DFT results

PbZnTe<sub>2</sub> (space group P6<sub>3</sub>mc, hexagonal), 2D sheet, 2-layer-thick film by HSE06 -> calculated lowest direct bandgap 1.650 eV
rock-salt PbTe (space group Fm-3m), (001) surface, 16.1 Å film by HSE06 -> calculated lowest direct bandgap 1.171 eV; vs experimental value: bulk PbTe (rocksalt, Fm-3m): smallest direct gap 0.32 eV (300 K)
InN (space group F-43m), (110) surface, 7.1 Å film by PBE -> calculated lowest direct bandgap 0.671 eV; vs experimental value: bulk InN (zincblende, F-43m): band gap 0.61 eV (direct)
2H-WTe2 (space group P63/mmc) by rev-vdW-DF2 -> calculated lowest direct bandgap 1.000 eV
wurtzite copper monochloride, (10-10) slab, film thickness 6.6 Å by PBEsol (remark: doubtful: the cells may differ in a second way, such as a distortion that only some of them made, so their differences needn't come from the stated change) -> calculated lowest direct bandgap 1.580 eV; vs experimental value: bulk CuCl (F-43m): band gap 3.4 eV (direct)
BiSbSeTe<sub>2</sub> (space group P2/m, monoclinic), 2D sheet, 1L nanosheet by rev-vdW-DF2 -> calculated lowest direct bandgap 1.069 eV
hafnium(IV) oxide (space group Pbca, orthorhombic), (001) slab, film thickness 5.0 Å by r2SCAN -> calculated lowest direct bandgap 3.799 eV; vs experimental value: bulk HfO2 (monoclinic, P21/c): smallest direct gap 5.61 eV (powder, 300 K, diffuse reflectance)
ordered Cd<sub>0.5</sub>Zn<sub>0.5</sub>O (space group Cm, monoclinic), (010) slab, film thickness 5.1 Å by PBE -> calculated lowest direct bandgap 1.030 eV
NaGaSe<sub>2</sub> (space group I4/mcm, tetragonal), (101) slab, film thickness 9.9 Å by PBE0@PBE -> calculated lowest direct bandgap 3.601 eV
ordered Ga<sub>0.5</sub>Al<sub>0.5</sub>As<sub>0.5</sub>Sb<sub>0.5</sub> (space group P3m1, trigonal), (11-20) slab, film thickness 4.2 Å by HSE06 -> calculated lowest direct bandgap 2.331 eV
sphalerite-type cadmium(II) selenide, (110) slab, film thickness 11.0 Å by HSE06@PBE -> calculated lowest direct bandgap 1.960 eV; vs experimental value: bulk CdSe (zincblende, F-43m): band gap 1.67 eV
BiSbTe<sub>3</sub> (space group R3m, rhombohedral) by LDA (remark: doubtful: the gap is so narrow that the bands may be crossed or inverted) -> calculated lowest direct bandgap 0.016 eV
InGaS3 (space group R3c), (11-20) surface, 6.4 Å film by HSE06@PBE -> calculated lowest direct bandgap 2.138 eV; vs experimental value: bulk InGaS3 (P61): band gap 2.73 eV (imaging spectroscopic ellipsometry)
ordered Mg<sub>0.75</sub>Zn<sub>0.25</sub>O, slab model of the (100) surface, ~8 Å thick, outermost Mg replaced by Sn by PBE -> calculated lowest direct bandgap 1.844 eV
Zn3S2Se (space group Imm2), (100) surface, 5.8 Å film by PBEsol -> calculated lowest direct bandgap 2.280 eV
Pb2Bi2Te5 (space group Cm) by PBEsol -> calculated lowest direct bandgap 0.211 eV